Within PBE+D3(BJ), Sb substituting for Se in 3R-MoSSe [R3m] (8.33% Sb) is found to have an a of 3.233 Å, a c lattice constant of 18.26 Å, an avg. dopant–NN distance (3 neighbors) of 2.739 Å and a relative change in mean atomic volume of -0.073 %.
Within GGA-PBEsol, Ga-site Sn (Sn<sub>Ga</sub>) (site 1 of 2) in In<sub>2</sub>GaN<sub>3</sub> [P3m1] (1 out of 6) is found to have an a of 3.434 Å, a c lattice constant of 16.81 Å, an avg. dopant–NN distance (4 neighbors) of 2.141 Å and a relative change in mean atomic volume of 2.075 %.
N substituting for O (site 4 of 4) in ZnSiO3 [Imm2] (1 in 18) was studied in GGA-PBEsol, where its a equals 2.760 Å, its b-axis lattice constant equals 10.86 Å, its c lattice constant equals 5.885 Å, its avg. dopant–NN distance (3 neighbors) equals 1.799 Å and its relative change in mean atomic volume equals 0.578 %.
As-site Se (Se<sub>As</sub>) in Al<sub>4</sub>P<sub>2</sub>AsSb [Pm] (1 out of 4) was studied in GGA-PBE, where its a equals 7.016 Å, its b-axis lattice constant equals 4.055 Å, its c lattice constant equals 7.054 Å, its avg. dopant–NN distance (4 neighbors) equals 2.576 Å and its relative change in mean atomic volume equals 0.190 %.
An Al-on-Ni substitution (Al_Ni) in CoNiC₂O₆ [#148] (site fraction 1/4) was studied in GGA-PBE, where its a equals 4.649 Å, its c lattice constant equals 14.95 Å, its avg. dopant–NN distance (6 neighbors) equals 1.945 Å and its relative change in mean atomic volume equals -0.561 %.
P-site Se (Se<sub>P</sub>) in LaRu<sub>2</sub>P<sub>2</sub> [I4/mmm] (1 out of 10) was studied in r²SCAN, where its a equals 4.030 Å, its c lattice constant equals 11.06 Å, its avg. dopant–NN distance (4 neighbors) equals 2.456 Å and its relative change in mean atomic volume equals 1.153 %.
In experiments on RbGeCl3 (P21/m), a = 7.988, b = 6.941, c = 5.8 Å (diffraction, on the paper's own axes). Within GGA-PBEsol, RbGeCl<sub>3</sub> [P2<sub>1</sub>/m] is found to have an a of 5.712 Å, a b-axis lattice constant of 6.965 Å, a c lattice constant of 7.903 Å, a volumetric mass density of 2.911 g cm⁻³, a ⟨d<sub>NN</sub>⟩ of 2.529 Å and a lattice angle β of the conventional cell of 106.3 deg.
Within GGA-PBEsol, La2CdSnO6 [P21/c] is found to have an a of 8.299 Å, a b-axis lattice constant of 5.694 Å, a c lattice constant of 5.975 Å, a volumetric mass density of 7.115 g cm⁻³, a ⟨d<sub>NN</sub>⟩ of 2.145 Å and a lattice angle β of the conventional cell of 90.18 deg.